DFT results

When HgZnSe2 (P3m1) is calculated with SevenNet-0 (machine-learned potential), the bulk modulus is 47 GPa.

We ran r2SCAN on gamma-TiAl and found that its bulk modulus is 122 GPa. Experiment gives TiAl (γ, P4/mmm) a bulk modulus of 111 GPa.

We ran MACE-MPA-0 (machine-learned potential) on EuPdRuAs2 (P4/nmm) and found that its bulk modulus is 106 GPa.

When Sc2InAlO6 (R3) is calculated with MACE-MPA-0 (machine-learned potential), the bulk modulus is 174 GPa.

When CaBi2Pb (P4/mmm) is calculated with PBEsol, the bulk modulus is 47 GPa.

We ran PET-MAD-S 1.6 (machine-learned potential) on Cd7S2Se5 (Immm) and found that its bulk modulus is 69 GPa.

We ran r²SCAN+rVV10 on ZrSi (Fm-3m) and found that its bulk modulus is 118 GPa.

When rock-salt NbN (on the lattice of ZrN) is calculated with PET-OMat-S (machine-learned potential), the bulk modulus is 192 GPa. As measured, unstrained NbN (Fm-3m) has a bulk modulus of 348 GPa.

When In5Ga3Se5S3 (Pm) is calculated with SevenNet-0+D3(BJ) (machine-learned potential), the bulk modulus is 33 GPa.

When cubic PbTiO3 (Pm-3m) is calculated with PBE, the bulk modulus is 172 GPa. In experiments on PbTiO3 (P4mm), the bulk modulus is 81.56 GPa.

We ran GFN1-xTB (tight binding) on CdZnGa4O8 (F-43m) and found that its bulk modulus is 87 GPa.

We ran SevenNet-l3i5 (machine-learned potential) on PbAl2TiO6 (P-3m1) and found that its bulk modulus is 144 GPa.

When InAlNSb (P3m1) is calculated with PBEsol, the bulk modulus is 71 GPa.

When WSi2 (P6422) (on the lattice of TaSi2) is calculated with PET-OMat-S (machine-learned potential), the bulk modulus is 150 GPa. As measured, unstrained WSi2 (I4/mmm) has a bulk modulus of 222 GPa.

When InN is calculated with LDA, the bulk modulus is 134 GPa. Experimentally, it has a bulk modulus of 139 GPa (wurtzite, from measured elastic constants).

We ran MACE-MPA-0 (machine-learned potential) on Li4In2GaAs (R-3m) and found that its bulk modulus is 38 GPa.